According to MACE-MPA-0 (machine-learned potential), BaNdMn2O5 [P4/mmm] has a volume of 14.4 Å³ per atom. At the r²SCAN level, Ni4PdTi [F-43m, No. 216] (+1.2% uniaxial strain along [001]) shows a volume of 12.0 Å³ per atom. According to r²SCAN, Co2Nb3NiSi3 [P3m1, No. 156] has a volume of 15.1 Å³ per atom. At the SevenNet-l3i5 (machine-learned potential) level, Sc2SeTe [Cm, No. 8] shows a volume of 23.3 Å³ per atom. At the TPSS level, YbPd3B2 [P6/mmm] shows a volume of 13.6 Å³ per atom. According to r²SCAN, CuP2Zr [P4/nmm, No. 129] (at 6 GPa) has a volume of 14.5 Å³ per atom. According to PBEsol, Ge3Y [Cmcm, No. 63] (at 2 GPa) has a volume of 19.6 Å³ per atom. According to SevenNet-0 (machine-learned potential), thortveitite-type O7Sc2Si2 has a volume of 11.8 Å³ per atom. Measurements on it find a volume of 11.47 Å³/atom (diffraction). At the PET-OMAD-S (machine-learned potential) level, Cd2Mg3Te6Zn [P-4m2, No. 115] (+1% uniaxial strain along [001]) shows a volume of 32.8 Å³ per atom. According to SOGGA, Ga2La3RuZn3 [P-62m, No. 189] has a volume of 20.7 Å³ per atom. At the MACE-MPA-0 (machine-learned potential) level, In5Ru6Sn [Cmmm, No. 65] (+2% biaxial strain in the (001) plane) shows a volume of 17.3 Å³ per atom. At the BEEF-vdW level, Pt2Si2Sn [P63/mmc, No. 194] shows a volume of 18.3 Å³ per atom. At the PBEsol level, MnZnZr2 [P4/mmm, No. 123] shows a volume of 16.6 Å³ per atom. At the r²SCAN level, Se5Te2Zn7 [R3m, No. 160] shows a volume of 24.4 Å³ per atom. According to r2SCAN+D3(BJ), C4Se6 [P21/c, No. 14] (at 4 GPa) has a volume of 18.7 Å³ per atom. At the WC level, PS4Sr [P-1, No. 2] shows a volume of 24.4 Å³ per atom. At the r2SCAN+rVV10 level, Bi4SiTe7 [P-3m1, No. 164] (+0.75% biaxial strain in the (0001) plane) shows a volume of 33.5 Å³ per atom. At the PBEsol level, CoCr2Rh4V [I4/mmm, No. 139] (at 6 GPa) (remark: doubtful) shows a volume of 12.3 Å³ per atom. At the PBEsol level, Be3Pb3S2Se4 [Cm, No. 8] (+1.5% uniaxial strain along [010]) shows a volume of 24.5 Å³ per atom. At the SG4 level, W5Ta [P4/mmm] (+2% biaxial strain in the (001) plane) shows a volume of 16.4 Å³ per atom. According to HSE12, Ag2PSbSr2 [P-6m2, No. 187] (at 2 GPa) has a volume of 25.1 Å³ per atom. According to r2SCAN+D3(BJ), BaP2O4H4 [Ccce] (-0.5% uniaxial strain along [001]) has a volume of 12.9 Å³ per atom. As measured, unstrained BaP2O4H4 (Ccce) has a volume of 13.64 Å³/atom (296 K, diffraction). At the r²SCAN level, RhSnTe [P21/c, No. 14] shows a volume of 22.6 Å³ per atom. According to PET-MAD-S 1.6 (machine-learned potential), AlGa3N4 [P3m1, No. 156] has a volume of 11.1 Å³ per atom. According to optB88-vdW, Ir2NbRu [P4/mmm, No. 123] has a volume of 15.0 Å³ per atom. At the LDA level, CNa [I41/acd, No. 142] shows a volume of 16.6 Å³ per atom. When CNa (I41/acd) is measured, the volume is 17.13 Å³/atom (diffraction). At the PBEsol level, CdGeRb2Se4 [I-4, No. 82] shows a volume of 31.5 Å³ per atom. According to HSE06, AlBiCu2Se4 [I-42m, No. 121] has a volume of 24.9 Å³ per atom. According to rVV10, C2Cl4N3P [Cmcm, No. 63] (-1% uniaxial strain along [001]) has a volume of 18.8 Å³ per atom. At the SevenNet-l3i5 (machine-learned potential) level, tetragonal LaVO4 [I41/amd] (+1% uniaxial strain along [100]) shows a volume of 15.7 Å³ per atom. Measurements on unstrained LaVO4 (P21/c) find a volume of 13.90 Å³/atom (293 K, diffraction). At the SevenNet-l3i5 (machine-learned potential) level, HoCoC [P42/mmc] (at 2.5 GPa) shows a volume of 14.6 Å³ per atom. At the r²SCAN level, anti-rutile NTi2 (-4.5% uniaxial strain along [001]) shows a volume of 11.9 Å³ per atom. In the lab, unstrained NTi2 (P42/mnm) shows a volume of 12.37 Å³/atom (diffraction).